- intermetallic FeGa2Sn (P-1): r²SCAN maximum local moment m_max 2.41 μ_B, Js 0.00 T, abs((N_↑ − N_↓)/(N_↑ + N_↓)) at EF 0.00 %, energy change from FM to the most stable non-FM ordering -98 meV per magnetic atom
- BiNi3O6 (R-3m): r²SCAN+U+rVV10 maximum local moment m_max 1.05 μ_B, Js 0.00 T, energy change from FM to the most stable non-FM ordering -15 meV per magnetic atom
- intermetallic MnCo2Rh (F-43m): r²SCAN maximum local moment m_max 3.69 μ_B, Js 2.00 T, abs((N_↑ − N_↓)/(N_↑ + N_↓)) at EF 68 %, energy change from FM to the most stable non-FM ordering 111 meV per magnetic atom
- niobium vanadium selenide Nb2VSe9 (P-1): r²SCAN+rVV10 (remark: the magnetic order is undecided) maximum local moment m_max 1.69 μ_B, Js 0.00 T, abs((N_↑ − N_↓)/(N_↑ + N_↓)) at EF 0.00 %, energy change from FM to the most stable non-FM ordering -4 meV per magnetic atom
- Mn2SiC (P6_3/mmc): r²SCAN maximum local moment m_max 1.97 μ_B, Js 0.00 T, abs((N_↑ − N_↓)/(N_↑ + N_↓)) at EF 0.00 %, energy change from FM to the most stable non-FM ordering -43 meV per magnetic atom
- barium manganese fluoride Ba2MnF7 (P-1): r²SCAN+U maximum local moment m_max 3.26 μ_B, Js 0.00 T, energy change from FM to the most stable non-FM ordering -19 meV per magnetic atom
- Ti3B (Cmcm): r²SCAN maximum local moment m_max 0.35 μ_B, Js 0.00 T, abs((N_↑ − N_↓)/(N_↑ + N_↓)) at EF 0.00 %, energy change from FM to the most stable non-FM ordering -11.7 meV per magnetic atom
- Cs3FeI4BrF (Pc): r²SCAN+U maximum local moment m_max 3.64 μ_B, Js 0.00 T, energy change from FM to the most stable non-FM ordering -4.3 meV per magnetic atom
- intermetallic V3Ni6ZnGa2 (P-3m1): r²SCAN (remark: the magnetic order is undecided) maximum local moment m_max 0.64 μ_B, Js 0.00 T, abs((N_↑ − N_↓)/(N_↑ + N_↓)) at EF 0.00 %, energy change from FM to the most stable non-FM ordering -1 meV per magnetic atom
- barium niobium molybdenum oxide Ba2NbMoO6 (P6_3/mmc): HSE maximum local moment m_max 1.29 μ_B, Js 0.00 T
- NiSc2O5 (P-1): r²SCAN+U maximum local moment m_max 0.95 μ_B, Js 0.00 T, energy change from FM to the most stable non-FM ordering -3 meV per magnetic atom
- tantalum manganese silicide TaMnSi2 (Pbam): r²SCAN maximum local moment m_max 2.12 μ_B, Js 0.00 T, abs((N_↑ − N_↓)/(N_↑ + N_↓)) at EF 0.00 %, energy change from FM to the most stable non-FM ordering -18 meV per magnetic atom
- intermetallic W2FePd (P-1): r²SCAN maximum local moment m_max 3.29 μ_B, abs((N_↑ − N_↓)/(N_↑ + N_↓)) at EF 34 %
- yttrium iron germanide YFe10Ge2 (I4/mmm): r²SCAN maximum local moment m_max 2.84 μ_B, Js 1.71 T, abs((N_↑ − N_↓)/(N_↑ + N_↓)) at EF 60 %, energy change from FM to the most stable non-FM ordering 13 meV per magnetic atom
- nickel cobalt tin sulfide NiCoSnS4 (P4_122): r²SCAN+rVV10 maximum local moment m_max 2.19 μ_B, Js 0.09 T
- cobalt platinum telluride CoPt2Te4 (C2/m): r²SCAN+rVV10 (remark: the magnetic order is undecided) maximum local moment m_max 1.76 μ_B, Js 0.00 T, abs((N_↑ − N_↓)/(N_↑ + N_↓)) at EF 0.00 %
- Mn5Al2Si3 (I4/mmm): r²SCAN maximum local moment m_max 3.37 μ_B, Js 0.00 T, abs((N_↑ − N_↓)/(N_↑ + N_↓)) at EF 0.00 %, energy change from FM to the most stable non-FM ordering -78 meV per magnetic atom
- EuTiCr3As5 (P63mc): r²SCAN (remark: the magnetic order is undecided) maximum local moment m_max 6.68 μ_B, Js 0.59 T, abs((N_↑ − N_↓)/(N_↑ + N_↓)) at EF 16 %, energy change from FM to the most stable non-FM ordering -57 meV per magnetic atom
- lithium nickel copper nitride Li6Ni2CuN3 (R-3): GGA-PBEsol maximum local moment m_max 0.49 μ_B, Js 0.00 T, abs((N_↑ − N_↓)/(N_↑ + N_↓)) at EF 0.00 %, energy change from FM to the most stable non-FM ordering -19 meV per magnetic atom
- intermetallic Cr6Pt (C2/m): r²SCAN maximum local moment m_max 3.06 μ_B, Js 0.00 T, abs((N_↑ − N_↓)/(N_↑ + N_↓)) at EF 0.00 %
- MgV2S3 (R-3c): r²SCAN maximum local moment m_max 2.30 μ_B, Js 0.00 T, energy change from FM to the most stable non-FM ordering -207 meV per magnetic atom
- AgCuSF6 (P1): r²SCAN+rVV10 maximum local moment m_max 0.74 μ_B, Js 0.00 T, energy change from FM to the most stable non-FM ordering -38 meV per magnetic atom
- LuCuO3 (R3c): r²SCAN+U maximum local moment m_max 0.86 μ_B, Js 0.00 T, energy change from FM to the most stable non-FM ordering -255.2 meV per magnetic atom
- LuIrO4 (Pnma): r²SCAN maximum local moment m_max 0.77 μ_B, Js 0.00 T, energy change from FM to the most stable non-FM ordering -47 meV per magnetic atom
- actinium ruthenium oxide AcRuO3 (Pm-3m): r²SCAN (remark: the magnetic order is undecided) maximum local moment m_max 0.52 μ_B, Js 0.00 T, abs((N_↑ − N_↓)/(N_↑ + N_↓)) at EF 0.00 %, energy change from FM to the most stable non-FM ordering -3 meV per magnetic atom
- gadolinium bismuth oxide GdBiO3 (P6_3cm): r²SCAN (remark: the magnetic order is undecided) maximum local moment m_max 6.89 μ_B, Js 0.33 T, energy change from FM to the most stable non-FM ordering -2 meV per magnetic atom
- ZnNi2GeO5 (P2_1/m): r²SCAN+U maximum local moment m_max 1.68 μ_B, Js 0.00 T, energy change from FM to the most stable non-FM ordering -53 meV per magnetic atom
- Li2Mn(CO3)2(O2) (C2/c): r²SCAN+U maximum local moment m_max 2.67 μ_B, Js 0.00 T, energy change from FM to the most stable non-FM ordering -37 meV per magnetic atom
- Cr2PoTe2 (C2/c): r²SCAN maximum local moment m_max 3.44 μ_B, Js 0.53 T, abs((N_↑ − N_↓)/(N_↑ + N_↓)) at EF 67 %, energy change from FM to the most stable non-FM ordering 39 meV per magnetic atom
- intermetallic CoNi (Fd-3m): r²SCAN maximum local moment m_max 1.95 μ_B, Js 1.39 T, abs((N_↑ − N_↓)/(N_↑ + N_↓)) at EF 74 %, energy change from FM to the most stable non-FM ordering 99 meV per magnetic atom [expt.: Co0.5Ni0.5 (alloy, fcc, Fm-3m): saturation moment per atom 1.173 μB (298 K); CoNi (alloy, Fm-3m): ordered moment 1.8 μB (for Co, neutron diffuse scattering)]
- strontium copper fluoride SrCu2F6 (P2_1/c): r²SCAN maximum local moment m_max 0.74 μ_B, Js 0.00 T, energy change from FM to the most stable non-FM ordering -22 meV per magnetic atom
- ordered Co2Ge0.5Si0.5 (Pbam): GGA-PBEsol maximum local moment m_max 0.87 μ_B, Js 0.27 T, abs((N_↑ − N_↓)/(N_↑ + N_↓)) at EF 1 %, energy change from FM to the most stable non-FM ordering 7 meV per magnetic atom